crystal  space group  system  experiment  theory  remark  result
SrIn2O4  Ama2  +1.5% biaxial strain parallel to (001), zero out-of-plane strain  unstrained SrIn2O4 (tunnel structure, Pnma): band gap 3.6 eV  HSE06  -  computed VBM–CBM gap 2.83 eV
TiAlCu3  R-3m  ordering with R-3m symmetry, 57% of pairs unlike  -  BEEF-vdW  -  electronic DOS in a window of about ±0.4 eV centered on the Fermi energy 0.579 states/eV per atom; spin polarisation in the vicinity of the Fermi level 6.78 %; largest atomic spin magnetic moment 0.346 μB
delafossite CuGaO2  R-3m  applied [1-100]–[0001] shear of +2.25%  unstrained CuGaO2 (R-3m): band gap 2.55 eV (powder, optical absorption)  HSE06  doubtful: the k-points may have missed a band edge, or a crossing of bands  computed VBM–CBM gap 2.43 eV
Hg2Zn5S7  R3m  -  -  r2SCAN  -  bulk modulus B 71 GPa
TlF  Fm-3m  -  -  PBEsol  -  effective mass of electrons 0.26 m0
Ca2SiS4  P21/m  -  -  PBEsol  -  volume 21.5 A^3/atom
CaY2Au2AgIn3  Imm2  -  -  BEEF-vdW  -  electronic DOS in a window of about ±0.4 eV centered on the Fermi energy 0.466 states/eV per atom
SrMoO3  Imma  applied [100]–[001] shear of +4.5%  -  HSE06  doubtful  electronic DOS in a window of about ±0.2 eV centered on the Fermi energy 0.333 states/eV per atom
In3Ga2P2Bi3  R3m  on the lattice of In3Ga2P2Sb3  -  HSE06  -  electronic DOS in a window of about ±0.2 eV centered on the Fermi energy 0.088 states/eV per atom
Sc5SeS4  Immm  -  -  HSE06  -  electronic DOS in a window of about ±0.2 eV centered on the Fermi energy 0.437 states/eV per atom
Ni3Ag2In  C2  under 20 GPa pressure  -  HSE06  -  computed VBM–CBM gap 0.00 eV
Pd8Ni3Pt  P1  uniaxially strained by +0.8% along [100]  -  r2SCAN  -  volume 14.2 A^3/atom
CaC2  I4/mmm  -1.2% biaxial strain parallel to (110)  -  PBEsol  -  static relative permittivity 10.0
Ti3Mo5  Cmmm  -  -  PET-MAD-S 1.6 (machine-learned potential)  -  volume 15.8 A^3/atom
Sr2FeIr4Ge3  P-4m2  +1.5% [110] uniaxial strain, lateral dimensions fixed  -  r2SCAN  -  net spin moment 0.37 μB/atom
MnNi2As  P4/mmm  -2.4% biaxial strain in the (001) plane  -  MS-B86bl  -  net spin moment 0.03 μB/atom